compound, symmetry, case, observed, functional, result
ordered Ge₀.₈₇₅Si₀.₁₂₅, R3, "neutral Vac_{Ge} defect (site 2 of 3), 32 atoms/cell", -, DFT-PBE, average DOS within approximately ±0.4 eV of the Fermi level 0.220 states/eV per atom
(100)-oriented β-lithium metagallate surface, -, film 8.1 angstroms in thickness, "bulk LiGaO2 (Pna21): band gap = 5.6 eV (powder, optical band gap)", DFT-HSE06, theoretical VBM–CBM gap 3.59 eV